HSE06@PBE run on GaAl3B4N8 in Pmm2 finished: theoretical E_gap = 3.7 eV
DFT-LDA run on Fe3CoMn3 in Cm, +0.5% (100) biaxial strain (remark: doubtful) finished: DOS within ~0.2 eV of E_F = 1.525 states/eV per atom
GGA-PBEsol run on Ta2WRu in P4/mmm, -1.5% uniaxial strain along [110] finished: DOS within ~0.2 eV of E_F = 0.433 states/eV per atom, energy difference ΔE with respect to the unstrained lattice = 3.246 meV atom⁻¹, σ (uniaxial, tension positive) = -4.319 GPa
r²SCAN run on CsGa7 in R-3m, under uniaxial strain of +1% in the [0001] direction finished: lattice constant a = 6.629 Å, unit-cell edge length c = 29.24 Å, ρ = 5.561 g/cm³, ⟨d_NN⟩ = 2.733 Å, shortest Cs–X distance (X in the first shell) = 3.818 Å, largest Cs–ligand distance in the first coordination shell = 4.368 Å; vs measured: unstrained CsGa7 (R-3m): a = 6.62, c = 29.045 Å (diffraction)
GGA-PBEsol run on LaYO3 in P3m1 finished: lowest zone-centre optic mode frequency (negative when imaginary) = 119.6 cm^-1, average high-frequency dielectric constant = 4.712, static refractive index n(0) averaged over directions = 2.171, birefringence n_∥ − n_⊥ relative to the optic axis = -0.039
GGA-PBE run on Ge3SSeTe in Cm, under uniaxial strain of +1.6% in the [001] direction finished: lattice constant a = 17.64 Å, lattice parameter b = 3.988 Å, unit-cell edge length c = 4.346 Å, ρ = 5.010 g/cm³, ⟨d_NN⟩ = 2.613 Å, shortest S–X distance (X in the first shell) = 2.489 Å
MACE-MPA-0 (machine-learned potential) run on ordered Hf0.5Ti0.5Si in Cmmm finished: volume = 16 Å³/atom
GGA-PBEsol run on Fe in Fm-3m (remark: doubtful) finished: DOS within ~0.2 eV of E_F = 1.602 states/eV per atom, mean carrier speed at the Fermi energy = 3.778 10⁵ m/s, G_H = 196.1 GPa, E_VRH = 488.4 GPa, C11 = 475.9 GPa, C12 = 242.2 GPa; vs measured: Fe (Im-3m): shear modulus 81.4 GPa (polycrystal, 293 K, soft), Young's modulus 210 GPa (99% Fe)
SevenNet-l3i5 (machine-learned potential) run on MgInAlO4 in R3m, at 4.5 GPa finished: volume = 11 Å³/atom
PET-OMat-S (machine-learned potential) run on Ge in Ia-3, -3% (111) biaxial strain finished: volume = 21 Å³/atom; vs measured: unstrained Ge (Fd-3m): volume 22.64 Å³/atom (298 K, diffraction)
GGA-PBEsol run on Hf5MoC4 in P-3m1, at 4 GPa finished: volume = 14 Å³/atom
MACE-MPA-0 (machine-learned potential) run on HgB2ZrO6 in R-3 (remark: without LO-TO splitting) finished: top zone-centre optical mode = 1142 cm^-1
HSE run on ordered ZnS0.2Se0.6Te0.2 in Imm2 finished: theoretical E_gap = 2.1 eV
r²SCAN run on TiSiC2 in P3m1, uniaxial ε_[0001] = -3%, ε_⊥ = 0 finished: average high-frequency dielectric constant = 11.20, static refractive index n(0) averaged over directions = 3.346
GGA-PBEsol run on Ba2ZrPbO6 in Fm-3m, +0.75% (111) biaxial strain finished: electron effective mass = 0.37 m₀
GGA-PBEsol run on SnCd3Hf4O12 in Im-3, fixed SnZn3Hf4O12 cell finished: theoretical lowest direct bandgap = 3.667 eV
GGA-PBEsol run on Y2GaN3 in I4/mmm finished: theoretical lowest direct bandgap = 0.688 eV
GGA-PBEsol run on ordered Sn0.25Si0.75 in Imm2, fixed GeSi3 cell finished: ⟨d_NN⟩ = 2.334 Å, average of the 4 shortest interatomic distances from the Sn site = 2.505 Å
PET-MAD-S 1.6 (machine-learned potential) run on LuTlTe2 in I4/mcm (remark: without LO-TO splitting) finished: top zone-centre optical mode = 161 cm^-1
PET-OMat-S (machine-learned potential) run on Li2FeCoO4 in P2/m finished: energy difference ΔE with respect to the C2/m phase = 1.36 meV atom⁻¹
DFT-LDA run on ordered Mg0.25Cd0.25Zn0.5Te in Cm, +0.75% (001) biaxial strain finished: volume = 30 Å³/atom
PET-OMat-S (machine-learned potential) run on TaNbRu6 in P4/mmm, -1.5% biaxial strain in the (100) plane finished: volume = 15 Å³/atom
PBE+SOC run on ordered Zr0.5Ti0.5Se2, freestanding sheet, isotropic in-plane strain of -1.6% finished: theoretical E_gap = 0.0 eV
GGA-PBE run on B2 AlRu finished: bulk modulus B = 203 GPa; vs measured: bulk modulus 208 GPa